| crystal | space group | system | functional | remark | result | experimental value |
|---|---|---|---|---|---|---|
| SrSn2P2 | P-3m1, trigonal | - | DFT-PBEsol | without LO-TO splitting | top zone-centre optical mode 252 cm^-1 | - |
| InN (indium nitride) | - | at p = 5 GPa | DFT-PBEsol | - | G_VRH 51.86 GPa; VRH Young's modulus 140.3 GPa; single-crystal elastic constant C11 235.0 GPa; single-crystal elastic constant C12 132.6 GPa; single-crystal elastic constant C13 112.9 GPa; single-crystal elastic constant C33 241.1 GPa | InN (P63mc): C11 = 225 GPa (film, grazing-incidence inelastic x-ray scattering), C13 = 108 GPa (film, grazing-incidence inelastic x-ray scattering), C33 = 265 GPa (film, grazing-incidence inelastic x-ray scattering); InN (P63mc) at ambient pressure: C12 = 104 GPa (298 K) |
| AlB2-type vanadium diboride | P6/mmm, hexagonal | - | DFT-PBEsol | - | unit-cell parameter a 2.981 Å; c lattice constant 2.987 Å; crystal density 5.242 g/cm3; mean distance to the closest neighbouring atom 1.907 Å | a = 2.994, c = 3.048 Å (C32, B-rich), density = 5.1 g/cm³ (AlB2 type, X-ray density) |
| TaAl3 (tantalum trialuminide) | I4/mmm, tetragonal | using the HfAl3 cell parameters | DFT-PBEsol | - | (ρλ)_c 37.26 10⁻¹⁶ Ω m² | - |
| B2AsSb | P-4m2, tetragonal | ε_biax = +3.6% in the (001) plane | DFT-PBEsol | - | G_VRH 93.75 GPa; VRH Young's modulus 212.1 GPa; single-crystal elastic constant C11 214.4 GPa; single-crystal elastic constant C12 13.56 GPa; single-crystal elastic constant C13 55.60 GPa | - |
| In2PAs | R-3m, rhombohedral | - | r2SCAN+D4 | - | cell volume per atom 21.6 Å³ per atom | - |
| Cs2NaBiCl6 | Fm-3m | - | HSE06@PBE | - | calculated Eg^dir 4.841 eV | - |
| fluorite-type PtGa2 | Fm-3m | on the lattice of AuGa2 | DFT-PBE | - | single-crystal elastic constant C44 24.75 GPa; Hill-averaged Poisson ratio 0.343; longitudinal sound velocity vl (polycrystalline) 3.094 km s⁻¹; transverse wave speed cT in a polycrystalline solid 1.512 km s⁻¹; ΘD (elastic) 186.9 K | - |
| CrB-type niobium monoboride | - | +1% uniaxial deformation along [010] | DFT-r2SCAN | - | cell volume per atom 11.5 Å³ per atom | unstrained NbB (Cmcm): volume = 11.39 Å³/atom (diffraction) |
| CdZnS2 | P-4m2, tetragonal | at p = 0.5 GPa | DFT-PBEsol | - | directional harmonic mean hole mass ⟨1/mh*⟩⁻¹ 0.317 mₑ | - |
| delta-TiCu | P4/mmm, tetragonal | - | vdW-DF-cx | - | N(E) within ~0.2 eV of EF 1.142 states/eV per atom; average vF 4.025 10⁵ m/s | - |
| TiW2CN2 | P-6m2, hexagonal | - | DFT-PBEsol | - | lowest zone-center optical phonon frequency (negative if imaginary) 147.4 cm^-1; phonon-limited basal-plane resistivity at room temperature 16.51 uOhm cm; ρph(300 K) along c 74.38 uOhm cm; electron-phonon coupling constant λ 0.132; electron mean free path (EMFP) at room temperature 13.38 nm | - |
| CsAu (cesium auride) | Pm-3m, cubic | - | DFT-PBEsol | - | unit-cell parameter a 4.169 Å; crystal density 7.562 g/cm3; mean distance to the closest neighbouring atom 3.610 Å; shortest bond length from Au to its first coordination sphere 3.610 Å; longest Au–neighbour distance in the first coordination sphere 3.610 Å | a = 4.263 Å (X-ray diffraction), density = 7.065 g/cm³ (CsCl type) |
| Rb2PdC2 | P-3m1, trigonal | using the K2PdC2 cell parameters | DFT-PBEsol | - | static k value 10.1 | - |
| CsBiSe2 | R-3m, rhombohedral | - | DFT-HSE06 | - | calculated Eg^dir 2.026 eV | - |
| ScCu2Al | Fm-3m, cubic | - | DFT (LDA) | - | N(E) within ~0.2 eV of EF 0.380 states/eV per atom; average vF 5.674 10⁵ m/s; G_VRH 57.71 GPa; VRH Young's modulus 150.7 GPa; single-crystal elastic constant C11 177.8 GPa; single-crystal elastic constant C12 105.0 GPa | - |
| B3 beryllium selenide | - | - | MACE-MPA-0 (machine-learned potential) | - | cell volume per atom 17.8 Å³ per atom | - |
| BaSi2 (barium disilicide) | R-3m, rhombohedral | - | DFT-PBE | - | cell volume per atom 27.7 Å³ per atom | BaSi2 (P-3m1): volume = 25.20 Å³/atom (diffraction) |
| antifluorite potassium telluride | - | ε_biax = -2% in the (001) plane | PET-MAD-S 1.6 (machine-learned potential) | - | strain energy per atom 3.248 meV atom⁻¹; ⟨σ∥⟩ (tension positive) -0.575 GPa | - |
| MoSi2-type Ti2Pd | I4/mmm, tetragonal | ε_biax = +1.5% in the (001) plane | MACE-MPA-0 (machine-learned potential) | - | strain energy per atom 3.359 meV atom⁻¹; ⟨σ∥⟩ (tension positive) 2.248 GPa | - |
| WRu2In | Fm-3m, cubic | - | DFT-PBE | - | heat of formation 0.16 eV/atom | - |
| CaF2-type cobalt disilicide | - | - | PET-MAD-S 1.6 (machine-learned potential) | without LO-TO splitting | top zone-centre optical mode 305 cm^-1 | - |
| CsCl-type ruthenium aluminide | - | at p = 12 GPa | DFT (LDA) | - | N(E) within ~0.2 eV of EF 0.704 states/eV per atom; average vF 6.157 10⁵ m/s; G_VRH 138.5 GPa; VRH Young's modulus 357.7 GPa; single-crystal elastic constant C11 430.0 GPa; single-crystal elastic constant C12 213.9 GPa | RuAl (Pm-3m) at ambient pressure: shear modulus = 106 GPa (polycrystal, experimental column of Table 8), Young's modulus = 267 GPa |
| rhombohedral aluminum carbide | - | at p = 12 GPa | DFT-HSE06 | - | calculated Eg^dir 2.939 eV | - |